How well do first-principles methods describe Sr2CuGaO3S (P4/nmm)?

Band gap. Calculations give 1.19 eV with DFT (r2SCAN), 1.29 eV with r2SCAN+rVV10, 0.65 eV with PBEsol+D3, 1.98 eV with GLLB-SC, 2.47 eV with HSE12, 2.70 eV with DD-r2SCANH with spin-orbit coupling, 0.77 eV with DFT (PBEsol), 2.06 eV with hybrid DFT (HSE06), 1.52 eV with MGGAC, 1.19 eV with r2SCAN+D4, 1.90 eV with r2SCANh and 0.62 eV with WC. Measurements give 2.43 eV (powder, diffuse reflectance).

Lattice constant a. Calculations give 3.867 Å with hybrid DFT (HSE06) and 3.858 Å with DFT (r2SCAN). In the lab it is 3.864 Å (powder XRD).

Lattice constant c. Calculations give 15.79 Å with hybrid DFT (HSE06) and 15.75 Å with DFT (r2SCAN). Experiment gives 15.749 Å (powder XRD).